## hexagonal niobium disilicide
PET-OMAD-S (machine-learned potential) results
cell volume per atom: 14.4 Å^3/atom
expt.: volume 14.60 Å³/atom (diffraction)

## SrCaH4 (Pmn21)
DFT-PBEsol results
calculated bandgap: 2.76 eV

## SrIrO3 (Cmcm), neutral Ir vacancy, 30-atom cell, from the pure elements
MACE-MPA-0 (machine-learned potential) results
formation enthalpy: 1.53 eV

## wurtzite MgSe (P63mc), (10-10) surface, 7.3 Å film
r2SCAN+D3(BJ) results
remark: doubtful: it includes the strain energy of another functional's geometry
surface energy γ: 0.60 J/m^2